When HfSeS in P-3m1 is calculated with r2SCAN+rVV10, the volume is 23.8 Å³ per atom.
We ran r2SCAN meta-GGA on strontium chromium iridium oxide (Sr3Cr2Ir2O12) in Pn-3m and found that its largest atomic moment is 2.02 μB and its magnetisation is 0.00 T.
When barium europium silicide (BaEuSi4) in P-3m1 is calculated with r2SCAN meta-GGA, the volume is 23.2 Å³ per atom.
When Fe(CN)2 in P-31m is calculated with DFT-LDA, the density is 3.08 g/cm³ and the states at Fermi level is 0.64 per eV per atom. As measured, Fe(CN)2 (amorphous) has a density of 1.601 g/cm³ (298 K).
When yttrium germanide (YGe3) in Cmmm is calculated with r2SCAN meta-GGA, the volume is 20.7 Å³ per atom.
We ran r2SCAN meta-GGA on V5P3N in P63/mcm and found that its magnetic moment is 0.00 μB per atom.
When vanadium nickel antimonide (V3NiSb4) in Pma2 is calculated with r2SCAN meta-GGA, the volume is 20.0 Å³ per atom.
When Zn3S2O11Te in P1 is calculated with G0W0 with the Bethe-Salpeter equation (from r2SCAN), the computed optical gap by G0W0 and the Bethe-Salpeter equation is 5.56 eV, the energy of the lowest direct exciton by G0W0 and the Bethe-Salpeter equation is 5.60 eV and the computed binding energy of the exciton that the optical gap counts is 1.51 eV.
We ran r2SCAN meta-GGA on calcium platinum silicide (Ca2Pt2Si) in C2/c and found that its bulk modulus is 88 GPa.
We ran r2SCAN meta-GGA on intermetallic Gd6PdGa3 in C2/m and found that its density is 8.30 g/cm³, its energy above competing phases is 38 meV/atom, its cohesive energy is 4.25 eV/atom and its states at Fermi level is 0.72 per eV per atom.
We ran RPBE against the same mixture on OsGe4P4 in P1 (compare: mixture) and found that its energy in RPBE above the mixture of its competing phases is 46 meV per atom.
We ran r2SCAN meta-GGA on sodium gold tantalum telluride (NaAuTaTe3) in P21/m and found that its density is 8.02 g/cm³, its energy above competing phases is 109 meV/atom, its cohesive energy is 3.63 eV/atom and its states at Fermi level is 0.12 per eV per atom.
We ran r2SCAN meta-GGA on lanthanum iridium germanide (LaIrGe) in P213 and found that its bulk modulus is 112 GPa.
We ran r2SCAN meta-GGA on lithium ruthenium oxide (LiRuO3) in R3c and found that its formation energy is -1.47 eV per atom.
When silver platinum chloride (Ag2PtCl6) in P-31m is calculated with r2SCAN meta-GGA, the magnetic moment is 0.00 μB per atom.
When AuTe2Cl in Cmcm is calculated with r2SCAN+D4, the volume is 27.3 Å³ per atom. Experiment gives it a volume of 26.16 Å³/atom (diffraction).